FrCs$_{2}$NbO$_{4}$ (space group I$\bar{4}$2m) was studied in r2SCAN, where its E$_{f}$ equals -2.32 eV/atom.
Cd$_{3}$SSe$_{2}$ (space group Cc) was studied in SCAN+rVV10 (remark: doubtful: it includes the strain energy of another functional's geometry), where its E$_{f}$ equals -0.70 eV/atom.
In$_{5}$Ga$_{2}$P$_{6}$As (space group Cm) was studied in HSE06, where its E$_{f}$ equals -0.37 eV/atom.
Ga$_{2}$Te$_{4}$Se (space group C2/m) was studied in LDA, where its E$_{f}$ equals -0.20 eV/atom.
Sc$_{4}$Pd$_{2}$AgIn (space group R$\bar{3}$m) was studied in SevenNet-l3i5 (machine-learned potential), where its E$_{f}$ equals -0.61 eV/atom.
Hf$_{5}$TiRh$_{8}$In$_{2}$ (space group P2/m) was studied in PBEsol, where its E$_{f}$ equals -0.79 eV/atom.
CaPtP (space group Pmc2$_{1}$) was studied in HSE06 (remark: doubtful: it includes the strain energy of another functional's geometry), where its E$_{f}$ equals -1.29 eV/atom.
Ta$_{5}$WSn$_{2}$ (space group P$\bar{4}$m2) was studied in PBEsol, where its E$_{f}$ equals -0.06 eV/atom.
CsRhSe$_{2}$ (space group P$\bar{3}$m1) was studied in r2SCAN+D3(BJ)-ATM, where its E$_{f}$ equals -0.83 eV/atom.
RhIn$_{2}$ (space group Fm$\bar{3}$m) was studied in r2SCAN, where its E$_{f}$ equals -0.40 eV/atom.
Within PET-MAD-S 1.6 (machine-learned potential), an ultrathin sheet of NbSn$_{3}$S$_{8}$ (space group C2/m) (1 ML) (remark: doubtful: it includes the strain energy of another functional's geometry) is found to have an E$_{f}$ of -0.64 eV/atom.
CaNi$_{4}$Sb$_{2}$ (space group P4$_{2}$/mnm) was studied in PET-OMat-S (machine-learned potential), where its E$_{f}$ equals -0.32 eV/atom.
MnNiSeS$_{3}$ (space group Cm) was studied in PET-OMat-S (machine-learned potential) (remark: doubtful: it includes the strain energy of another functional's geometry), where its E$_{f}$ equals -0.36 eV/atom.
CaY$_{2}$Te$_{3}$ (space group Immm) was studied in PET-MAD-S 1.6 (machine-learned potential), where its E$_{f}$ equals -1.63 eV/atom.
Within HSE06, Hf3Zr3FeBi2 (space group P-62m) is found to have an E$_{f}$ of -0.23 eV/atom.
Zr$_{6}$BiSb$_{2}$O$_{6}$ (space group Fmmm) was studied in MACE-MPA-0 (machine-learned potential), where its E$_{f}$ equals -2.23 eV/atom.
Within HSE06, Sc3NiGa3Ge2 (space group P-62m) (remark: doubtful: it includes the strain energy of another functional's geometry) is found to have an E$_{f}$ of -0.75 eV/atom.
Within r2SCAN, CoIn$_{4}$ (space group Pm$\bar{3}$m) is found to have an E$_{f}$ of 0.09 eV/atom.
Ca$_{2}$Pd$_{2}$TeSeO$_{12}$ (space group C2) was studied in HSE06, where its E$_{f}$ equals -1.26 eV/atom.
Zr2MnRh (space group P4/mmm) was studied in HSE06 (remark: doubtful: it includes the strain energy of another functional's geometry), where its E$_{f}$ equals -0.27 eV/atom.
Within r2SCAN, VW$_{4}$Si$_{3}$ (space group I4/mcm) is found to have an E$_{f}$ of -0.30 eV/atom.
In$_{2}$Ga$_{4}$PAs$_{5}$ (space group P3m1) was studied in HSE06, where its E$_{f}$ equals -0.40 eV/atom.
YWN$_{3}$ (space group Pmc2$_{1}$) was studied in PET-OMAD-S+D3(BJ) (machine-learned potential) (remark: doubtful: it relaxed to a cell whose proportions differ from the given one's by over 8%), where its E$_{f}$ equals -1.19 eV/atom.
K2SiF2Br2Cl2 (space group Fmmm) was studied in HSE06, where its E$_{f}$ equals -2.05 eV/atom.
As measured, Pt3Al (P4/mbm) has a formation enthalpy of -280 kJ/mol, or -0.7255 eV/atom (quoted from the de Boer 1988 and Pretorius 1991 compilations). cubic Pt$_{3}$Al was studied in HSE06 (remark: doubtful: it includes the strain energy of another functional's geometry), where its E$_{f}$ equals -0.84 eV/atom.
HfZrAg (space group P4/nmm) was studied in HSE06 (remark: doubtful: it includes the strain energy of another functional's geometry), where its E$_{f}$ equals -0.01 eV/atom.
Pb$_{4}$SnS$_{5}$ (space group C2/m) was studied in r2SCAN, where its E$_{f}$ equals -0.63 eV/atom.
Within HSE06, Mg2Y3Au3In (space group Amm2) (remark: doubtful: it includes the strain energy of another functional's geometry) is found to have an E$_{f}$ of -0.78 eV/atom.
Within HSE06, MgTi$_{5}$N$_{6}$ (space group C2/m) (remark: doubtful: it includes the strain energy of another functional's geometry) is found to have an E$_{f}$ of -1.72 eV/atom.
Ru2Al3Ga (space group C2) was studied in r2SCAN, where its E$_{f}$ equals -0.70 eV/atom.
Within rev-vdW-DF2, W$_{2}$MoSe$_{2}$S$_{2}$Te$_{2}$ (space group Cm) is found to have an E$_{f}$ of -0.54 eV/atom.
Li$_{4}$SrBi$_{2}$ (space group R$\bar{3}$m) was studied in PET-MAD-S 1.6 (machine-learned potential), where its E$_{f}$ equals -0.81 eV/atom.